Calculated properties

BLYP predicts that SrCaCo2O4 [P4/mmm] (2 + 2 superlattice) has a cell volume per atom of 13.1 Å^3/atom.
GGA-PBEsol predicts that MnCoPdNi [Pmmm] has a cell volume per atom of 12.0 Å^3/atom.
GGA-PBEsol predicts that Ge1 Mg1 P2 [I4̄2d] has a cell volume per atom of 22.0 Å^3/atom.
GGA-PBE gives As2 Mo2 P2 Ta1 W1 [Pmm2] (superlattice with a 2 + 2 repeat) a cell volume per atom of 15.8 Å^3/atom.
MACE-MPA-0+D3(BJ) (machine-learned potential) predicts that Ba1 Br1 Cu1 O2 Sr1 [R3̄m] (superlattice with a 2 + 2 repeat) has a cell volume per atom of 24.2 Å^3/atom.
GGA-PBEsol predicts that Co1 Fe2 Mn2 Ni1 Pt2 [Pc] (superlattice with a 2 + 2 repeat) has a cell volume per atom of 12.6 Å^3/atom.
EAM (force field) gives Ag1 Al1 [Pmma] (superlattice with a 3 + 3 repeat) a cell volume per atom of 16.8 Å^3/atom. Measurements on Ag1 Al1 (R-3m) find a volume of 17.18 Å³/atom (diffraction).
PET-OMat-S+D3(BJ) (machine-learned potential) gives Mn1 O6 Sr2 W1 [Fm3̄m] a cell volume per atom of 13.3 Å^3/atom. In the lab, Mn1 O6 Sr2 W1 (P21/c) shows a volume of 12.92 Å³/atom (diffraction).
r²SCAN gives AgCuNiIn [P4/mmm] (2 + 2 superlattice) a cell volume per atom of 14.8 Å^3/atom.
LDA predicts that Co1 Ge4 Ni1 [R3̄m] has a cell volume per atom of 14.4 Å^3/atom.
PET-OMAD-S (machine-learned potential) predicts that Si4 Ta1 Ti1 [F222] has a cell volume per atom of 14.1 Å^3/atom.
MACE-MPA-0 (machine-learned potential) gives Mg2SnSiO6 [R3] a cell volume per atom of 10.1 Å^3/atom.
SevenNet-l3i5 (machine-learned potential) predicts that Cl1 F1 Ti1 [P6₃/mmc] has a cell volume per atom of 19.9 Å^3/atom.
PET-OMAD-S (machine-learned potential) predicts that Ag1 Ba1 Bi1 [P6₃/mmc] has a cell volume per atom of 32.1 Å^3/atom. Experimentally, it has a volume of 32.39 Å³/atom (diffraction).
EAM (force field) gives Ag2 Co1 Cu4 Ni1 [P4/nmm] (superlattice with a 2 + 2 repeat) a cell volume per atom of 13.3 Å^3/atom.
PET-OMAD-S+D3(BJ) (machine-learned potential) predicts that La2Y2SbBi3 [P4/mmm] (1 + 1 superlattice) has a cell volume per atom of 31.3 Å^3/atom.